Computed values

ilmenite-type MnO3Zn | r2SCAN+U+rVV10 | bulk modulus: 199 GPa
orthorhombic IrNaO3 (010) in Cmcm, No. 63 | DFT-PBEsol | work function: 2.12 eV
trigonal Br6MgNb in P-31c, No. 163 | r2SCAN+rVV10 | volume: 29.2 Å³/atom
Ti4SiN2 in P63/mmc, (10-11) surface | DFT-r2SCAN | surface energy: 2.04 J/m2
tetragonal calcium monofluoride in P4/nmm, No. 129 | r2SCAN+rVV10 | net moment: 0.00 μB/atom
scheelite-type sodium lanthanum tungstate in I-4, No. 82 | HSE06+D3 | theoretical band gap: 5.79 eV; vs experiment: NaLaW2O8 (I41/a): optical gap = 4.07 eV (powder, UV absorption spectroscopy)
cubic ordered VW0.5Mo0.5 in Fm-3m, No. 225 | DFT-r2SCAN | bulk modulus: 248 GPa
orthorhombic AsAu3Sr2 in Fmmm, No. 69 | DFT-r2SCAN | density: 9.25 g/cm³ | energy above competing phases: 36 meV/atom | cohesive energy: 3.67 eV/atom | states at Fermi level: 0.31 per eV per atom
monoclinic Hf2N3Zr2 (001) in C2/m, No. 12 | RPA, on RPBE's structures | adsorption energy of CO in the RPA: -2.57 eV
orthorhombic RhYZn in Pnma, No. 62 | DFT-r2SCAN | bulk modulus: 110 GPa
KNaCdP2O7 in P21/c | DFT-r2SCAN | net moment: 0.00 μB/atom
tetragonal Co4FeNi4 in I4/mmm, No. 139, elements: metals | DFT-r2SCAN | energy of the cheapest swap of two unlike atoms: -0.03 eV
monoclinic GeO5Sn3 in P21, No. 4, start: r²SCAN | G₀W₀@r2SCAN | least direct gap by G0W0 from r2SCAN: 3.23 eV | excess of the least direct gap over the band gap by G0W0 from r2SCAN: 0.32 eV
Li3FeAl2O6 in C2/m | DFT-HSE06 | theoretical least direct gap: 3.83 eV
Y3HfSb5 in P63/mcm | r2SCAN+rVV10 | energy of the cheapest swap of two unlike atoms: 1.52 eV
stannite Cu2CdSnSe4 in I-42m | DFT-HSE06 | theoretical least direct gap: 0.61 eV | theoretical band gap with spin-orbit coupling: 0.54 eV; vs experiment: band gap = 0.94 eV (stannite, 300 K, direct, average or recommended value), band gap = 0.98 eV
orthorhombic Hf2InNb in Cmcm, No. 63, O_i defect | DFT-r2SCAN | binding energy of one added O atom: 5.07 eV | volume that one added O atom takes up: 3.3 Å³ | change of the cell's net moment with one O atom added: 0.00 μB
trigonal LaMnO6Sb in P312, No. 149 | DFT-HSE06 | volume: 13.1 Å³/atom
monoclinic Ta5W (100) in C2/m, No. 12 | DFT-r2SCAN | work function: 3.83 eV
orthorhombic Al2Ir (102) in Pnma, No. 62 | DFT-r2SCAN | work function: 3.86 eV
matlockite-type bismuth oxyiodide | HSE06+D3 | theoretical band gap: 2.43 eV; vs experiment: band gap = 1.7 eV (powder, diffuse-reflectance absorption edge)
Li4Co3Ti3Nb2O16 in Cm, (010) surface | DFT-r2SCAN | adsorption energy of whole CH4 in r2SCAN: -0.22 eV
Ga4Al4Zr32CN24 in P-6m2, no spin | DFT-r2SCAN | density: 6.66 g/cm³ | cohesive energy: 6.63 eV/atom | states at Fermi level: 0.224 per eV per atom
MnGe2Se4 in C2/m | r2SCAN+rVV10 | bulk modulus: 31 GPa
Sc4Sb3Te in Cmmm, (010) surface | r2SCAN+rVV10 | surface energy: 0.70 J/m2
monoclinic I4NaSb in C2/m, No. 12 | r2SCAN+rVV10 | volume: 38.7 Å³/atom
tetragonal BaO6PbTi2 in P4mm, No. 99 | DFT-HSE06 | volume: 12.9 Å³/atom
monoclinic GaK3S3 in P21/c, No. 14 | DD-r2SCANH with spin-orbit coupling | theoretical band gap: 5.15 eV
wurtz-stannite Cu2MnSe4Si | r2SCAN+rVV10 | energy of formation: -0.50 eV/atom
orthorhombic barium yttrium oxide in Pnma, No. 62 | DFT-r2SCAN (remark: no self-trapped carrier was found) | electron self-trapping energy: 0.00 eV
orthorhombic HfN4Ti2 in Cmcm, No. 63, H_i defect | DFT-r2SCAN | binding energy of one added H atom: 0.38 eV | volume that one added H atom takes up: 2.4 Å³ | change of the cell's net moment with one H atom added: 0.00 μB
tetragonal AgAl8 in I4/mmm, No. 139 | DFT-r2SCAN | volume: 16.1 Å³/atom